DFT results

## zinc-blende cadmium monoxide (110), 9.0 Å thick film
DFT-PBEsol results
average nearest-neighbour interatomic distance: 2.145 angstrom
film thickness t from the outermost nuclear positions: 7.233 angstrom
separation of the closest pair of atoms: 2.081 angstrom

## RuB2 (ruthenium diboride) in No. 59, (100) surface plane, 4.3 Å thick film
DFT-PBEsol results
γ_surf: 3.10 J/m2

## In1 N4 Sc3 in No. 166
PET-OMat-S+D3(BJ) (machine-learned potential) results
V/N: 11.6 Å3/atom

## N4 Nb3 V1 (11-20) in No. 187, 4.4 Å thick film
DFT-PBE results
calculated band gap: 0.00 eV

## Ge3 Sn1 in No. 156
DFT-PBEsol results
N(E) within ~0.4 eV of E_F: 0.118 states/eV per atom

## orthorhombic magnesium silicon nitride (100), 5.3 Å thick film
DFT-PBE results
electron affinity (EA): 2.56 eV

## TiO2 (titanium(IV) oxide) in No. 152, neutral Ti vacancy, supercell of 27 atoms, under oxygen-rich conditions
r2SCAN+D3(BJ)-ATM results
remark: doubtful: it includes the strain energy of another functional's geometry
ΔE_f: 5.59 eV

## Bi2 Ge1 Sb2 Te7 in No. 156, Sb-site Sn (site 2 of 2), 1-in-6 replacement
DFT (LDA) results
remark: doubtful: it includes the strain energy of another functional's geometry
energy of substitution: -0.11 eV

## Al2CO (aluminium monoxycarbide) in No. 187, (11-20) surface plane, 5.2 Å thick film
MACE-MPA-0+D3(BJ) (machine-learned potential) results
γ_surf: 1.67 J/m2

## spinel manganese orthotitanate in No. 227
DFT (LDA) results
remark: not the ground state
magnetic moment per atom: 1.43 μB/atom
observed: saturation moment per atom 0.0643 μB (spinel)

## C1 Ge1 Si2 (110) in No. 122, 8.8 Å thick film
HSE03 results
calculated band gap: 0.25 eV

## Al1 In1 O3 (11-20) in No. 160, 8.1 Å thick film
DFT (r2SCAN) results
γ_surf: 1.47 J/m2

## hcp elemental rhodium, neutral H interstitial, supercell of 36 atoms
DFT-PBE results
maximum displacement of a host atom from its unrelaxed position: 0.039 angstrom

## tetragonal caesium superoxide (001), 14.3 Å thick film
DFT-PBEsol results
E_vac − E_F: 4.15 eV

## AlN (aluminium nitride), neutral N vacancy in a sheet, supercell of 32 atoms, under nitrogen-rich conditions
PET-OMat-S (machine-learned potential) results
ΔE_f: 3.91 eV

## S5 Sb4 Se1 in No. 8, two-dimensional crystal, 1 monolayer
PBE+D3 results
remark: doubtful
IP: 5.75 eV

## Ge1 N4 Si1 Sn1 in No. 6, neutral Sn vacancy (site 1 of 2), 28-atom cell, μ_i = μ_i(pure element)
SevenNet-0 (machine-learned potential) results
ΔE_f: 6.35 eV

## monoclinic indium(II) selenide, two-dimensional crystal, 1 monolayer
hybrid DFT (HSE06) results
electron affinity (EA): 3.42 eV
observed: InSe (layered, R3m): electron affinity 4.45 eV (few layers)

## Cs2GeCl6, (111) film, about 11 Å thick, with Cu for the outermost Cs
DFT-PBE results
IP: 6.74 eV

## MoCo, (101) film, about 8 Å thick ({111} on the underlying cubic axes), with Rh for the outermost Co
r2SCAN+SOC results
N(E) within ~0.2 eV of E_F: 0.996 states/eV per atom

## Co2 Cu1 (001) in No. 10, 12.1 Å thick film
DFT-PBE results
remark: doubtful: it includes the strain energy of another functional's geometry
γ_surf: 1.91 J/m2

## Al1 As1 Ga2 Sb2 in No. 8, neutral As-on-Sb antisite (site 1 of 4), 36-atom cell, μ_i = μ_i(pure element)
SevenNet-l3i5 (machine-learned potential) results
ΔE_f: -0.39 eV

## Al1 Cu2 In1 O4 (10-10) in No. 164, 10.6 Å thick film
DFT-PBEsol results
IP: 4.94 eV

## alpha-Ga2O3 in R-3c, (0001) surface, 13.4 Å film
DFT-PBEsol results
γ_surf: 1.11 J/m2

## chalcopyrite MgSnAs2 in I-42d, (110) surface, 10.8 Å film
DFT (LDA) results
electron affinity (EA): 4.46 eV

## TaSiC2 in P63mc, (10-10) surface, 5.6 Å film
DFT-PBE results
γ_surf: 1.65 J/m2

## Co1 Ni1 Si4 in No. 166, neutral Co self-interstitial, 24-atom cell, μ_i = μ_i(pure element)
MACE-MPA-0 (machine-learned potential) results
ΔE_f: 0.37 eV

## Al2 N5 Sc3 (010) in No. 71, 4.4 Å thick film
DFT-PBE results
average nearest-neighbour interatomic distance: 2.090 angstrom
film thickness t from the outermost nuclear positions: 2.362 angstrom
separation of the closest pair of atoms: 2.021 angstrom

## Si2 Ti1 Zr1 (010) in No. 26, 5.2 Å thick film
DFT-PBEsol results
remark: doubtful: it includes the strain energy of another functional's geometry
γ_surf: 2.50 J/m2

## Pt1 S4 Sn1 in No. 164, S-site Sb (next to 3 Pt), 1-in-16 replacement
PBE+D3(BJ) results
energy of substitution: 0.74 eV

## Zr3HfSe8, Br substituting for Se (site 2 of 6) in a sheet, 1 in 24
DFT (LDA) results
remark: doubtful
E_vac − E_F: 5.05 eV

## Bi2Sb2STe5 in Cm, neutral Te vacancy (site 1 of 5), 30-atom cell, from the pure elements
rVV10 results
ΔE_f: 1.41 eV